Relaxed structures from a DFT study of interstitial Pt in RuSi (P213)

They can include metastable forms and reference structures, such as a clean host or a free molecule. Learned potentials proposed many of the starting structures, and made any amorphous part.

A periodic cell (PtRu80Si80, charge -2), relaxed in r2SCAN with forces of up to 0.11 eV/Å left:
161
Lattice="4.7051 9.4102 9.4102 9.4102 -4.7051 9.4102 4.7051 9.4102 -9.4102" pbc="T T T"
Ru 6.483 8.83 -6.519
Si 5.072 7.51 -5.163
Ru 5.297 5.337 -4.254
Si 7.462 8.97 -4.312
Si 7.465 13.702 -4.285
Ru 5.26 9.955 -4.166
Ru 8.857 7.638 -2.924
Ru 4.108 7.662 -2.934
Ru 8.848 12.335 -2.939
Si 6.67 6.621 -2.761
Si 6.65 11.338 -2.791
Si 4.009 5.351 -2.403
Si 8.98 14.54 -1.959
Si 8.98 5.125 -1.948
Si 8.996 9.831 -1.949
Ru 6.614 4.222 -1.842
Ru 6.481 8.849 -1.818
Ru 11.199 8.873 -1.788
Pt 4.071 4.022 -0.653
Ru 12.302 6.501 -0.579
Ru 7.684 6.565 -0.556
Ru 7.63 11.204 -0.58
Ru 2.794 1.673 -0.48
Si 5.109 7.534 -0.384
Si 9.862 7.483 -0.405
Si 9.82 12.193 -0.424
Si 7.507 4.342 0.401
Si 12.166 4.29 0.409
Si 7.492 8.999 0.391
Si 12.176 9.016 0.413
Si 7.465 13.696 0.405
Ru 0.481 0.5 0.56
Si 2.301 4.061 0.637
Ru 9.971 5.265 0.573
Ru 5.293 9.974 0.555
Ru 9.978 9.992 0.564
Ru 9.958 14.686 0.553
Ru 5.444 5.48 0.729
Ru 8.835 2.897 1.754
Ru 13.546 7.58 1.763
Ru 8.899 7.659 1.8
Ru 8.846 12.334 1.783
Ru 8.808 17 1.798
Si 1.961 1.863 1.92
Si 6.596 1.975 1.938
Ru 4.21 2.881 1.91
Si 11.35 6.639 1.929
Ru 4.161 7.687 1.852
Si 6.655 11.345 1.946
Si 11.361 11.37 1.913
Si 11.356 16.038 1.934
Si 6.745 6.755 2.029
Si 4.329 0.435 2.775
Si 4.331 5.129 2.798
Si 8.975 5.11 2.767
Si 13.676 5.095 2.762
Si 9.027 9.842 2.768
Si 13.661 9.783 2.801
Si 8.991 14.536 2.762
Ru 11.174 4.136 2.91
Ru 11.24 8.844 2.886
Ru 6.512 8.905 2.941
Ru 11.218 13.572 2.895
Ru 6.556 4.188 2.958
Ru 2.889 1.759 4.143
Ru 7.599 1.812 4.118
Ru 12.285 1.771 4.147
Ru 12.317 6.485 4.134
Ru 7.648 11.211 4.142
Ru 12.323 11.209 4.12
Ru 12.356 15.921 4.129
Ru 7.653 6.536 4.183
Si 9.876 12.133 4.206
Si 5.116 2.768 4.251
Si 9.79 2.777 4.273
Si 14.509 7.439 4.277
Si 5.098 7.498 4.279
Si 9.854 7.488 4.306
Si 14.533 12.168 4.259
Si 7.465 -0.387 5.12
Si 7.472 4.33 5.139
Si 12.148 4.29 5.097
Si 7.478 9.005 5.135
Si 12.199 8.979 5.099
Si 7.398 13.648 5.141
Si 12.198 13.742 5.126
Ru 9.9 0.578 5.217
Ru 9.995 9.891 5.204
Ru 5.263 0.575 5.267
Ru 5.261 5.291 5.258
Ru 9.969 5.275 5.268
Ru 5.29 10.002 5.303
Ru 14.661 9.958 5.258
Ru 14.682 14.681 5.271
Ru 9.018 12.21 6.371
Ru 8.816 -1.775 6.483
Ru 8.823 2.93 6.486
Ru 4.123 7.619 6.479
Ru 8.846 7.613 6.525
Ru 13.56 7.597 6.484
Si 11.378 11.374 6.533
Ru 13.574 12.31 6.451
Si 6.629 -2.749 6.634
Si 6.623 1.965 6.627
Si 6.641 6.64 6.649
Si 11.35 6.636 6.646
Si 6.685 11.387 6.649
Si 16.036 11.354 6.629
Si 11.259 1.95 6.669
Si 8.917 0.443 7.443
Si 8.954 9.813 7.417
Si 13.705 9.788 7.45
Ru 11.082 -0.465 7.512
Si 8.987 5.13 7.468
Si 13.705 5.141 7.461
Ru 6.477 4.17 7.608
Ru 11.176 4.156 7.604
Ru 6.468 8.813 7.634
Ru 11.199 8.835 7.594
Ru 15.904 8.836 7.609
Ru 15.889 13.558 7.617
Si 10.077 11.673 8.659
Ru 7.592 1.839 8.837
Ru 12.336 6.487 8.847
Ru 12.38 11.181 8.804
Ru 17.008 11.192 8.838
Si 9.811 -1.992 8.949
Ru 12.288 1.886 8.925
Ru 7.62 6.491 8.861
Si 9.829 2.792 9.018
Si 5.079 7.468 8.997
Si 9.829 7.471 8.998
Si 14.54 7.462 8.994
Si 14.555 12.166 8.989
Si 7.456 4.302 9.819
Si 12.175 4.275 9.825
Si 12.224 8.957 9.801
Si 7.422 8.924 9.85
Ru 9.826 0.593 10.031
Ru 9.988 5.281 9.967
Ru 10.041 9.856 9.992
Ru 14.672 9.944 9.972
Ru 8.84 2.965 11.195
Ru 8.857 7.615 11.215
Ru 13.564 7.601 11.206
Si 11.358 1.959 11.306
Si 11.351 6.641 11.362
Si 16.024 11.332 11.359
Si 9.013 5.144 12.172
Si 13.72 5.16 12.185
Si 13.681 9.812 12.179
Ru 11.2 4.149 12.328
Ru 15.899 8.837 12.324
Ru 11.175 -0.591 12.359
Ru 11.214 8.837 12.352
Ru 12.297 1.774 13.538
Ru 12.328 6.486 13.561
Si 9.84 7.473 13.704
Si 14.518 7.474 13.705
Si 12.171 4.29 14.525
Si 13.685 5.109 16.88

A periodic cell (PtRu36Si36, charge +1, atomic moments summing to 1 μB), relaxed in r2SCAN with forces of up to 0.19 eV/Å left:
73
Lattice="0 -4.7051 -9.4102 -9.4102 0 4.7051 -4.7051 9.4102 0" pbc="T T T"
Ru -5.276 2.929 -7.554
Si -2.792 -2.762 -7.422
Si -5.055 -4.266 -6.556
Si -5.107 0.449 -6.581
Si -5.136 5.142 -6.602
Ru -2.933 -0.569 -6.461
Ru -7.599 4.178 -6.446
Pt -7.545 -0.476 -6.216
Ru -1.802 -2.897 -5.219
Ru -11.201 1.802 -5.214
Ru -6.509 1.872 -5.2
Ru -6.463 -2.975 -5.091
Si -4.273 -1.956 -5.067
Si -9.049 -1.929 -5.073
Si -8.988 2.784 -5.083
Si -4.307 2.806 -5.089
Si -11.337 -0.405 -4.255
Si -1.958 -0.416 -4.273
Si -11.395 4.28 -4.203
Si -6.627 4.313 -4.237
Ru -8.895 -4.121 -4.109
Si -6.606 -0.312 -4.079
Ru -4.181 0.546 -4.132
Ru -8.881 0.591 -4.052
Ru -8.818 5.269 -4.068
Ru -4.16 5.301 -4.119
Ru -9.991 -1.794 -2.868
Ru -9.983 2.932 -2.9
Ru -5.249 2.931 -2.878
Ru -5.262 7.661 -2.902
Ru -5.25 -1.802 -2.85
Si -12.221 2.004 -2.756
Si -7.453 6.684 -2.76
Si -7.484 -2.752 -2.727
Si -7.455 1.966 -2.738
Si -2.874 1.955 -2.721
Si -5.142 5.174 -1.956
Si -9.864 0.388 -1.873
Si -5.064 0.389 -1.926
Si -9.833 5.175 -1.883
Ru -7.626 -0.55 -1.77
Ru -2.882 -0.512 -1.788
Ru -12.325 4.215 -1.758
Ru -7.582 4.193 -1.76
Ru -2.949 4.194 -1.739
Ru -6.398 1.691 -0.595
Ru -11.354 1.771 -0.578
Si -9.357 2.801 -0.645
Ru -6.457 6.639 -0.56
Ru -1.832 1.836 -0.513
Ru -11.235 6.556 -0.497
Si -9.017 -1.903 -0.394
Si -4.255 2.747 -0.372
Si -9.018 7.579 -0.384
Si -4.28 7.529 -0.337
Si -6.309 4.593 0.342
Si -6.642 -0.441 0.426
Si -6.621 9.031 0.441
Si -11.393 4.353 0.456
Ru -4.114 0.535 0.599
Ru -8.88 0.578 0.55
Ru -4.11 5.298 0.596
Ru -8.895 5.418 0.556
Ru -7.812 3.143 0.831
Ru -10.147 2.922 1.829
Ru -5.225 2.873 1.846
Ru -9.988 7.652 1.865
Si -12.184 6.644 1.984
Si -7.489 6.704 1.975
Si -7.333 1.585 2.242
Si -9.85 0.451 2.792
Si -9.863 5.141 2.796
Ru -12.319 8.823 2.973

A periodic cell (PtRu36Si36, charge +3, net moment 1 μB), relaxed in HSE06 with forces of up to 0.22 eV/Å left:
73
Lattice="0 -4.7051 -9.4102 -9.4102 0 4.7051 -4.7051 9.4102 0" pbc="T T T"
Ru -5.287 2.963 -7.626
Si -2.734 -2.795 -7.475
Si -5.527 0.714 -7.223
Si -5.147 -4.321 -6.672
Si -5.09 5.119 -6.63
Ru -2.855 -0.577 -6.474
Ru -7.72 -0.533 -6.544
Ru -7.656 4.17 -6.506
Pt -5.391 -0.524 -5.437
Ru -6.511 -2.985 -5.265
Ru -11.167 1.807 -5.272
Ru -1.743 -2.964 -5.249
Ru -6.605 1.895 -5.244
Si -4.016 -2.232 -5.108
Si -9.039 -1.983 -5.139
Si -4.302 2.713 -5.077
Si -8.984 2.788 -5.072
Si -11.301 -0.405 -4.272
Si -1.849 -0.425 -4.252
Si -11.359 4.241 -4.284
Si -6.616 4.231 -4.296
Ru -8.827 -4.154 -4.132
Ru -8.922 0.577 -4.084
Ru -8.806 5.187 -4.092
Ru -4.119 5.24 -4.113
Si -7.058 -0.657 -4.003
Ru -3.908 0.621 -3.916
Ru -9.968 -1.82 -2.897
Ru -5.212 -1.837 -2.859
Ru -9.994 2.91 -2.887
Ru -5.253 2.915 -2.878
Ru -5.266 7.569 -2.885
Si -7.459 1.936 -2.779
Si -7.467 -2.851 -2.714
Si -12.158 1.912 -2.73
Si -2.684 2.008 -2.673
Si -7.455 6.597 -2.685
Si -9.857 0.386 -1.9
Si -5.062 0.378 -1.874
Si -9.826 5.087 -1.906
Si -5.096 5.104 -1.926
Ru -12.352 4.094 -1.76
Ru -7.625 4.099 -1.78
Ru -2.877 4.161 -1.759
Ru -7.636 -0.604 -1.732
Ru -2.859 -0.607 -1.692
Ru -6.502 1.74 -0.573
Ru -11.21 6.453 -0.56
Ru -11.163 1.78 -0.541
Ru -1.773 1.775 -0.529
Si -4.287 2.755 -0.451
Ru -6.478 6.423 -0.514
Si -8.98 -1.983 -0.366
Si -8.996 2.727 -0.413
Si -9.01 7.449 -0.425
Si -4.292 7.479 -0.421
Si -6.659 -0.434 0.436
Si -6.747 4.175 0.358
Si -11.357 4.259 0.422
Ru -4.05 5.298 0.519
Si -6.649 9.019 0.451
Ru -8.855 0.529 0.59
Ru -4.152 0.577 0.565
Ru -8.881 5.258 0.559
Ru -5.267 2.879 1.72
Ru -9.952 2.905 1.789
Ru -9.995 7.616 1.771
Si -7.5 1.89 1.944
Si -7.605 6.74 1.911
Si -12.178 6.63 1.952
Si -9.884 5.13 2.74
Si -9.834 0.371 2.789
Ru -12.333 8.826 2.931

A periodic cell (PtRu36Si36, charge +2), relaxed in HSE06 with forces of up to 0.18 eV/Å left:
73
Lattice="0 -4.7051 -9.4102 -9.4102 0 4.7051 -4.7051 9.4102 0" pbc="T T T"
Ru -5.277 2.944 -7.644
Si -2.792 -2.723 -7.478
Si -4.999 0.646 -6.819
Si -5.07 -4.323 -6.677
Si -5.149 5.127 -6.677
Ru -7.681 -0.529 -6.55
Ru -2.909 -0.528 -6.477
Ru -7.603 4.137 -6.499
Ru -6.41 -3.04 -5.376
Ru -1.781 -2.921 -5.273
Si -9.188 -1.981 -5.29
Ru -6.445 1.777 -5.3
Ru -11.257 1.851 -5.278
Si -4.09 -2.097 -5.092
Si -5.846 -0.564 -5.051
Si -4.285 2.779 -5.078
Si -9.044 2.86 -5.121
Si -11.343 -0.363 -4.302
Si -1.905 -0.371 -4.281
Si -11.382 4.269 -4.337
Si -6.618 4.273 -4.304
Ru -8.847 -4.14 -4.186
Ru -9.016 0.759 -4.163
Ru -4.058 0.579 -4.106
Ru -8.788 5.226 -4.125
Ru -4.16 5.273 -4.111
Pt -7.566 -1.206 -3.92
Ru -10.042 -1.786 -2.882
Ru -5.284 2.905 -2.904
Ru -10.032 3.002 -2.909
Ru -5.308 7.617 -2.916
Ru -5.173 -1.855 -2.844
Si -7.477 1.935 -2.777
Si -12.168 1.985 -2.787
Si -2.786 1.98 -2.728
Si -7.494 6.644 -2.715
Si -7.501 -2.969 -2.536
Si -5.156 0.415 -1.954
Si -9.874 0.439 -1.931
Si -9.79 5.147 -1.904
Si -5.146 5.114 -1.937
Ru -2.927 -0.555 -1.754
Ru -12.375 4.147 -1.772
Ru -7.625 4.122 -1.764
Ru -2.946 4.157 -1.769
Ru -7.631 -0.51 -1.557
Ru -11.211 1.821 -0.572
Ru -1.852 1.781 -0.565
Ru -6.504 6.488 -0.557
Ru -6.512 1.804 -0.536
Ru -11.197 6.458 -0.496
Si -9.031 -1.93 -0.365
Si -9.033 2.791 -0.413
Si -4.326 2.792 -0.397
Si -9.002 7.473 -0.405
Si -4.33 7.505 -0.447
Si -11.388 4.284 0.419
Si -6.664 4.306 0.425
Si -6.68 9.004 0.417
Si -6.653 -0.361 0.541
Ru -4.116 5.315 0.514
Ru -8.889 0.619 0.603
Ru -4.151 0.604 0.585
Ru -8.857 5.278 0.579
Ru -10.023 2.941 1.783
Ru -5.265 3.01 1.81
Ru -9.972 7.625 1.794
Si -7.464 1.961 1.905
Si -12.199 6.668 1.932
Si -7.486 6.656 1.942
Si -9.872 0.399 2.766
Si -9.91 5.163 2.751
Ru -12.36 8.847 2.882

A periodic cell (PtRu36Si36, charge +1, net moment 1 μB), relaxed in HSE06 with forces of up to 0.13 eV/Å left:
73
Lattice="0 -4.7051 -9.4102 -9.4102 0 4.7051 -4.7051 9.4102 0" pbc="T T T"
Ru -5.264 2.889 -7.637
Si -2.819 -2.791 -7.465
Si -5.031 -4.395 -6.742
Si -5.136 0.387 -6.687
Si -5.156 5.08 -6.672
Ru -7.558 -0.505 -6.604
Ru -2.943 -0.577 -6.459
Ru -7.586 4.114 -6.522
Ru -6.275 -3.109 -5.413
Ru -1.789 -2.946 -5.273
Ru -11.192 1.797 -5.277
Ru -6.439 1.865 -5.296
Si -4.228 -2.016 -5.105
Si -9 2.811 -5.102
Si -4.267 2.762 -5.082
Si -1.926 -0.429 -4.279
Si -6.347 -0.118 -4.276
Si -11.336 4.236 -4.346
Si -6.605 4.267 -4.304
Ru -8.862 -4.253 -4.194
Pt -7.819 -1.718 -4.154
Si -11.406 -0.338 -4.205
Ru -4.106 0.545 -4.124
Ru -8.907 0.664 -4.12
Ru -8.772 5.195 -4.141
Ru -4.141 5.251 -4.109
Ru -5.234 -1.889 -2.906
Ru -10.082 -1.811 -2.866
Ru -10.01 2.924 -2.899
Ru -5.259 2.895 -2.899
Ru -5.273 7.603 -2.922
Si -12.195 1.934 -2.753
Si -2.791 1.939 -2.778
Si -7.461 6.6 -2.766
Si -7.471 1.945 -2.74
Si -7.544 -3.045 -2.436
Si -5.117 0.323 -1.905
Si -9.836 0.405 -1.898
Si -9.783 5.103 -1.936
Si -5.098 5.085 -1.924
Ru -2.918 -0.625 -1.804
Ru -12.345 4.103 -1.763
Ru -7.6 4.102 -1.775
Ru -2.893 4.131 -1.756
Ru -7.671 -0.589 -1.691
Ru -6.484 1.742 -0.571
Ru -1.867 1.7 -0.619
Ru -11.208 1.766 -0.56
Ru -6.471 6.458 -0.581
Ru -11.169 6.431 -0.477
Si -9.032 -1.96 -0.369
Si -8.996 2.749 -0.437
Si -4.295 2.721 -0.449
Si -8.983 7.434 -0.437
Si -4.293 7.476 -0.43
Si -6.661 -0.425 0.447
Si -11.374 4.261 0.427
Si -6.627 4.269 0.411
Si -6.624 8.937 0.376
Ru -4.122 0.511 0.521
Ru -8.818 5.262 0.533
Ru -8.846 0.587 0.597
Ru -4.132 5.274 0.562
Ru -9.986 2.925 1.737
Ru -5.223 2.882 1.723
Ru -9.947 7.579 1.768
Si -7.431 1.935 1.93
Si -12.169 6.618 1.943
Si -7.437 6.619 1.904
Si -9.794 5.222 2.688
Si -9.795 0.374 2.786
Ru -12.309 8.79 2.867
Si -9.569 3.129 3.994

A periodic cell (PtRu36Si36), relaxed in HSE06 with forces of up to 0.13 eV/Å left:
73
Lattice="0 -4.7051 -9.4102 -9.4102 0 4.7051 -4.7051 9.4102 0" pbc="T T T"
Ru -5.263 2.886 -7.651
Si -2.806 -2.753 -7.47
Si -5.01 -4.4 -6.744
Si -5.152 0.377 -6.668
Si -5.172 5.086 -6.709
Ru -7.547 -0.525 -6.638
Ru -7.574 4.122 -6.53
Ru -2.949 -0.558 -6.448
Ru -6.296 -3.126 -5.456
Si -9.43 -1.714 -5.396
Ru -1.776 -2.932 -5.294
Ru -11.169 1.787 -5.29
Ru -6.446 1.885 -5.301
Si -4.258 -1.991 -5.115
Si -8.988 2.807 -5.099
Si -4.277 2.781 -5.094
Si -11.355 4.241 -4.356
Si -11.388 -0.351 -4.265
Si -1.928 -0.412 -4.286
Si -6.6 4.289 -4.32
Ru -8.88 -4.235 -4.215
Ru -8.768 5.212 -4.158
Pt -7.686 -1.689 -4.111
Si -6.373 0.032 -4.06
Ru -4.106 0.572 -4.114
Ru -8.89 0.668 -4.064
Ru -4.143 5.268 -4.129
Ru -5.174 -1.879 -2.882
Ru -10.079 -1.743 -2.904
Ru -5.274 2.913 -2.903
Ru -10.014 2.952 -2.91
Ru -5.275 7.613 -2.936
Si -12.189 1.934 -2.76
Si -2.788 1.964 -2.786
Si -7.462 6.62 -2.776
Si -7.498 1.987 -2.707
Si -7.6 -3.043 -2.407
Si -9.786 5.132 -1.957
Si -5.085 0.342 -1.861
Si -9.837 0.421 -1.9
Si -5.103 5.102 -1.941
Ru -2.896 -0.601 -1.794
Ru -12.35 4.113 -1.778
Ru -7.607 4.126 -1.778
Ru -2.91 4.147 -1.778
Ru -7.629 -0.539 -1.69
Ru -1.87 1.739 -0.626
Ru -11.204 1.789 -0.565
Ru -6.471 1.771 -0.557
Ru -6.465 6.467 -0.59
Ru -11.168 6.439 -0.483
Si -9.03 -1.931 -0.381
Si -4.287 2.746 -0.446
Si -9.004 2.78 -0.425
Si -8.971 7.434 -0.445
Si -4.286 7.473 -0.433
Si -11.374 4.274 0.424
Si -6.619 4.278 0.417
Si -6.61 8.964 0.381
Si -6.646 -0.411 0.455
Ru -4.108 0.522 0.524
Ru -8.82 5.266 0.529
Ru -8.844 0.602 0.584
Ru -4.12 5.276 0.561
Ru -9.993 2.936 1.749
Ru -5.193 2.882 1.725
Ru -9.936 7.579 1.762
Si -7.413 1.942 1.901
Si -12.153 6.61 1.934
Si -7.437 6.613 1.906
Si -9.749 5.185 2.728
Si -9.795 0.384 2.775
Ru -12.303 8.777 2.852

A periodic cell (PtRu36Si36, charge -1, net moment 1 μB), relaxed in HSE06 with forces of up to 0.12 eV/Å left:
73
Lattice="0 -4.7051 -9.4102 -9.4102 0 4.7051 -4.7051 9.4102 0" pbc="T T T"
Ru -5.263 2.892 -7.661
Si -2.817 -2.769 -7.464
Si -5.015 -4.397 -6.74
Si -5.15 0.375 -6.665
Si -5.175 5.094 -6.714
Ru -7.546 -0.531 -6.63
Ru -7.575 4.119 -6.534
Ru -2.945 -0.567 -6.448
Ru -6.298 -3.127 -5.456
Si -9.449 -1.717 -5.381
Ru -1.788 -2.938 -5.274
Ru -11.188 1.8 -5.288
Ru -6.424 1.891 -5.306
Si -4.266 -1.994 -5.109
Si -8.994 2.811 -5.108
Si -4.267 2.781 -5.09
Si -11.355 4.244 -4.362
Si -1.928 -0.415 -4.287
Si -11.375 -0.35 -4.259
Si -6.603 4.281 -4.322
Ru -8.868 -4.24 -4.227
Ru -8.771 5.207 -4.154
Pt -7.704 -1.68 -4.094
Ru -4.107 0.569 -4.114
Ru -8.91 0.679 -4.102
Ru -4.146 5.27 -4.131
Si -6.389 0.043 -4.047
Ru -5.179 -1.884 -2.881
Ru -10.106 -1.8 -2.884
Ru -5.271 2.915 -2.898
Ru -10.018 2.953 -2.917
Ru -5.271 7.616 -2.94
Si -12.188 1.935 -2.76
Si -2.792 1.967 -2.796
Si -7.462 6.619 -2.778
Si -7.499 1.975 -2.701
Si -7.629 -3.032 -2.39
Si -9.79 5.129 -1.961
Si -5.087 0.349 -1.86
Si -9.816 0.39 -1.915
Si -5.103 5.105 -1.944
Ru -2.898 -0.609 -1.793
Ru -12.351 4.112 -1.772
Ru -7.609 4.128 -1.781
Ru -2.908 4.158 -1.782
Ru -7.542 -0.503 -1.677
Ru -1.886 1.734 -0.647
Ru -11.195 1.778 -0.574
Ru -6.462 6.463 -0.591
Ru -6.465 1.802 -0.544
Ru -11.165 6.428 -0.482
Si -9.035 -1.917 -0.412
Si -4.275 2.748 -0.439
Si -9.002 2.777 -0.426
Si -8.971 7.428 -0.444
Si -4.279 7.471 -0.439
Si -11.375 4.271 0.426
Si -6.617 4.275 0.417
Si -6.614 8.964 0.374
Si -6.628 -0.396 0.466
Ru -4.114 0.519 0.525
Ru -8.815 5.266 0.533
Ru -8.836 0.602 0.577
Ru -4.12 5.274 0.564
Ru -9.997 2.935 1.747
Ru -5.188 2.887 1.734
Ru -9.936 7.576 1.765
Si -7.41 1.947 1.905
Si -12.155 6.616 1.927
Si -7.428 6.611 1.907
Si -9.754 5.182 2.738
Si -9.791 0.386 2.775
Ru -12.307 8.783 2.841

A periodic cell (PtRu36Si36, charge -2), relaxed in HSE06:
73
Lattice="0 -4.7051 -9.4102 -9.4102 0 4.7051 -4.7051 9.4102 0" pbc="T T T"
Ru -5.26 2.911 -7.678
Si -2.824 -2.769 -7.473
Si -5.021 -4.4 -6.739
Si -5.155 0.383 -6.673
Si -5.172 5.122 -6.734
Ru -7.504 -0.552 -6.617
Ru -7.578 4.128 -6.541
Ru -2.951 -0.562 -6.444
Ru -6.294 -3.123 -5.458
Si -9.444 -1.805 -5.381
Ru -1.801 -2.935 -5.265
Ru -11.187 1.806 -5.279
Ru -6.405 1.929 -5.304
Si -4.259 -2.001 -5.113
Si -8.986 2.814 -5.101
Si -4.26 2.794 -5.08
Si -11.347 4.245 -4.364
Ru -8.846 -4.243 -4.265
Si -11.361 -0.356 -4.257
Si -1.932 -0.411 -4.285
Si -6.596 4.28 -4.327
Si -6.385 0.021 -4.153
Pt -7.728 -1.677 -4.071
Ru -4.11 0.575 -4.114
Ru -8.916 0.687 -4.1
Ru -8.77 5.199 -4.149
Ru -4.154 5.282 -4.132
Ru -5.185 -1.889 -2.898
Ru -10.116 -1.823 -2.864
Ru -5.268 2.918 -2.883
Ru -10.019 2.96 -2.909
Ru -5.276 7.621 -2.941
Si -12.192 1.947 -2.758
Si -2.802 1.982 -2.798
Si -7.467 6.617 -2.776
Si -7.486 1.969 -2.715
Si -7.605 -3.031 -2.379
Si -9.786 5.137 -1.953
Si -5.114 0.339 -1.88
Si -9.825 0.387 -1.92
Si -5.104 5.111 -1.943
Ru -2.913 -0.619 -1.795
Ru -12.354 4.125 -1.759
Ru -7.613 4.125 -1.774
Ru -2.909 4.18 -1.778
Ru -7.55 -0.48 -1.685
Ru -1.929 1.733 -0.654
Ru -11.199 1.779 -0.575
Ru -6.462 6.463 -0.591
Ru -6.47 1.802 -0.54
Si -4.272 2.739 -0.451
Ru -11.163 6.429 -0.463
Si -9.041 -1.908 -0.423
Si -9.006 2.777 -0.418
Si -8.969 7.421 -0.435
Si -4.275 7.473 -0.446
Si -11.381 4.279 0.44
Si -6.607 4.273 0.418
Si -6.626 8.964 0.367
Si -6.633 -0.405 0.461
Ru -4.13 0.506 0.524
Ru -8.84 0.601 0.585
Ru -8.798 5.262 0.556
Ru -4.115 5.281 0.568
Ru -5.178 2.883 1.725
Ru -10.006 2.94 1.758
Ru -9.932 7.571 1.776
Si -7.402 1.939 1.9
Si -12.147 6.607 1.934
Si -7.417 6.618 1.913
Si -9.794 0.384 2.79
Si -9.73 5.165 2.779
Ru -12.304 8.779 2.832

A periodic cell (PtRu36Si36, charge +4), relaxed in HSE06 with forces of up to 0.18 eV/Å left:
73
Lattice="0 -4.7051 -9.4102 -9.4102 0 4.7051 -4.7051 9.4102 0" pbc="T T T"
Ru -5.284 2.965 -7.622
Si -2.733 -2.797 -7.476
Si -5.522 0.712 -7.212
Si -5.154 -4.322 -6.674
Si -5.086 5.124 -6.634
Ru -2.861 -0.578 -6.465
Ru -7.72 -0.52 -6.543
Ru -7.654 4.165 -6.502
Pt -5.401 -0.548 -5.429
Ru -6.52 -2.982 -5.258
Ru -1.737 -2.966 -5.252
Ru -11.167 1.806 -5.268
Ru -6.598 1.875 -5.246
Si -4.003 -2.236 -5.105
Si -9.048 -1.981 -5.148
Si -4.294 2.718 -5.08
Si -8.983 2.792 -5.073
Si -11.299 -0.41 -4.274
Si -11.356 4.241 -4.281
Si -6.614 4.233 -4.294
Si -1.838 -0.42 -4.248
Ru -8.824 -4.152 -4.139
Ru -8.915 0.58 -4.089
Ru -8.805 5.189 -4.093
Ru -4.114 5.241 -4.114
Si -7.07 -0.676 -3.995
Ru -3.908 0.619 -3.927
Ru -9.968 -1.817 -2.896
Ru -5.219 -1.83 -2.865
Ru -9.986 2.908 -2.886
Ru -5.254 2.914 -2.888
Ru -5.265 7.57 -2.884
Si -7.468 1.942 -2.772
Si -7.482 -2.852 -2.706
Si -12.15 1.913 -2.732
Si -2.689 2.004 -2.673
Si -7.45 6.594 -2.684
Si -9.856 0.39 -1.903
Si -5.069 0.38 -1.877
Si -9.825 5.087 -1.905
Si -5.098 5.106 -1.93
Ru -12.346 4.098 -1.765
Ru -7.619 4.108 -1.785
Ru -2.882 4.158 -1.757
Ru -7.64 -0.602 -1.727
Ru -2.865 -0.61 -1.696
Ru -6.504 1.745 -0.577
Ru -11.209 6.456 -0.563
Ru -11.165 1.781 -0.541
Ru -1.777 1.772 -0.528
Si -4.29 2.753 -0.453
Ru -6.474 6.425 -0.511
Si -8.978 -1.98 -0.361
Si -8.997 2.733 -0.414
Si -9.007 7.447 -0.427
Si -4.29 7.48 -0.417
Si -6.659 -0.43 0.438
Si -6.749 4.173 0.36
Si -11.355 4.259 0.423
Ru -4.046 5.297 0.528
Si -6.647 9.018 0.451
Ru -8.856 0.532 0.589
Ru -4.157 0.574 0.565
Ru -8.882 5.255 0.557
Ru -5.268 2.878 1.719
Ru -9.951 2.904 1.794
Ru -9.994 7.613 1.772
Si -7.503 1.893 1.938
Si -7.604 6.741 1.901
Si -12.178 6.629 1.953
Si -9.89 5.132 2.735
Si -9.834 0.374 2.787
Ru -12.332 8.827 2.934

A periodic cell (PtRu36Si36, charge +2, net moment 2 μB), relaxed in HSE06 with forces of up to 0.15 eV/Å left:
73
Lattice="0 -4.7051 -9.4102 -9.4102 0 4.7051 -4.7051 9.4102 0" pbc="T T T"
Ru -5.27 2.894 -7.649
Si -2.821 -2.789 -7.46
Si -5.034 -4.395 -6.738
Si -5.137 0.387 -6.687
Si -5.168 5.064 -6.656
Ru -7.566 -0.544 -6.576
Ru -2.941 -0.575 -6.465
Ru -7.587 4.121 -6.521
Ru -6.31 -3.108 -5.438
Si -9.473 -1.669 -5.409
Ru -1.791 -2.936 -5.272
Ru -11.192 1.786 -5.274
Ru -6.45 1.865 -5.31
Si -4.247 -2.003 -5.11
Si -9.001 2.806 -5.11
Si -4.275 2.763 -5.094
Si -1.925 -0.433 -4.287
Si -11.347 4.237 -4.345
Si -6.617 4.277 -4.3
Ru -8.873 -4.224 -4.187
Si -11.409 -0.371 -4.244
Si -6.333 -0.071 -4.221
Pt -7.76 -1.702 -4.07
Ru -4.096 0.556 -4.132
Ru -8.906 0.652 -4.123
Ru -8.789 5.212 -4.139
Ru -4.139 5.257 -4.124
Ru -5.225 -1.859 -2.891
Ru -10.085 -1.807 -2.885
Ru -10.007 2.925 -2.909
Ru -5.269 2.9 -2.906
Ru -5.277 7.6 -2.92
Si -12.188 1.915 -2.762
Si -2.786 1.945 -2.783
Si -7.468 6.607 -2.766
Si -7.484 1.956 -2.743
Si -7.592 -3.073 -2.39
Si -9.847 0.416 -1.907
Si -5.088 0.372 -1.898
Si -9.784 5.1 -1.935
Si -5.106 5.09 -1.939
Ru -2.912 -0.615 -1.802
Ru -12.342 4.083 -1.773
Ru -7.606 4.108 -1.778
Ru -2.906 4.132 -1.772
Ru -7.633 -0.574 -1.69
Ru -1.861 1.714 -0.623
Ru -11.205 1.768 -0.565
Ru -6.49 1.752 -0.568
Ru -6.478 6.457 -0.583
Ru -11.15 6.422 -0.484
Si -9.029 -1.94 -0.364
Si -4.298 2.733 -0.446
Si -8.999 2.75 -0.439
Si -8.967 7.427 -0.433
Si -4.302 7.47 -0.437
Si -11.374 4.253 0.423
Si -6.624 4.269 0.411
Si -6.625 8.946 0.374
Si -6.638 -0.427 0.454
Ru -4.12 0.518 0.523
Ru -8.845 0.577 0.58
Ru -8.814 5.25 0.552
Ru -4.136 5.272 0.559
Ru -9.988 2.914 1.736
Ru -5.225 2.885 1.726
Ru -9.945 7.571 1.77
Si -7.427 1.928 1.904
Si -12.167 6.613 1.942
Si -7.442 6.621 1.904
Si -9.818 5.183 2.702
Si -9.805 0.372 2.77
Ru -12.314 8.786 2.872
